Calculations on Hf5Si3N [P63/mcm] with DFT (r2SCAN) yield a formation energy from the elements of -1.1 eV per atom.
Calculations on VAgAl [P4/nmm] with DFT (PBEsol) yield a cell volume per atom of 15 Å3/atom.
Calculations on CePt2Si2 [P4/nmm] with DFT (r2SCAN) yield a net magnetization of 0.0 μ_B/atom.
With PBEsol ΔSCF, scaled to measurement, we obtain for xenotime-type lutetium phosphate an estimated lowest 4f→5d absorption energy of Ce³⁺ of 3.84 eV.
With DFT (r2SCAN), we obtain for a (22-3)-oriented Be8Sn8BiAs12P3 surface [C2] (remark: may be polar) a γ_surf of 0.8 J m-2.
With hybrid DFT (HSE06), we obtain for Ba3La4O9 [Cc] a formation energy from the elements of -3.1 eV per atom.
With DFT (r2SCAN), we obtain for hexagonal Mn5Si3 [P63/mcm] a ρ of 5.90 g/cm³, a ΔE vs. competing phases of -61 meV per atom, an E_coh per atom of 4.14 eV per atom and a D(E_F) of 0.35 per eV per atom. Measurements on Mn5Si3 (P63/mcm) find a density of 6.02 g/cm³ (X-ray).
With an optimally tuned hybrid (PBE-based), we obtain for AgZnGaS3 [Cm] a SR exact-exchange weight from optimal tuning of 28.5 % and a spread of the WF selected for tuning of 2.12 Å².
With DFT (r2SCAN), we obtain for MgHgZn2Se4 [I-42m] a net magnetization of 0.0 μ_B/atom.
Calculations on CaCd11Zn4Se16 [I-42m] with r2SCAN+rVV10 yield a shear modulus μ of 15 GPa and a Young modulus of 42 GPa.
With r2SCAN+rVV10, we obtain for SbAsSe3 [P21/c] a cell volume per atom of 28 Å3/atom.
With DFT (r2SCAN), we obtain for a (01-12)-oriented Ta4W2Mo3 surface [P-3m1] a γ_surf of 3.2 J m-2.